First-principles data

Calculations on BP (space group P63/mmc) with rev-vdW-DF2 yield an atomic volume of 15.8 Å³ per atom. In experiments on BP (F-43m), the volume is 11.68 Å³/atom (diffraction). Calculations on Mn (space group Im-3m) with PBE (remark: not the ground state) yield an atomic volume of 11.0 Å³ per atom. As measured, Mn (I-43m) has a volume of 12.21 Å³/atom (298 K, diffraction). Calculations on Ga-II (space group I-43d) (+1% biaxial strain in the (111) plane) with r²SCAN yield an atomic volume of 17.9 Å³ per atom. In the lab, unstrained Ga (Cmcm) shows a volume of 18.68 Å³/atom (257 K, diffraction). Calculations on Co3Ag (space group Pmmm) with PET-OMat-S (machine-learned potential) yield an atomic volume of 12.7 Å³ per atom. With PBEsol, we obtain for In2AlP3 (space group P3m1) an atomic volume of 23.6 Å³ per atom. Calculations on SrCdPF (space group P4/nmm) with LDA yield an atomic volume of 18.8 Å³ per atom. Calculations on YTaO4 (space group Cmmm) (at 7.5 GPa) with LDA yield an atomic volume of 12.3 Å³ per atom. As measured, YTaO4 (P2/c) at ambient pressure has a volume of 12.22 Å³/atom (diffraction). Calculations on Ga4AsPSb2 (space group P-4m2) with PBE yield an atomic volume of 26.0 Å³ per atom.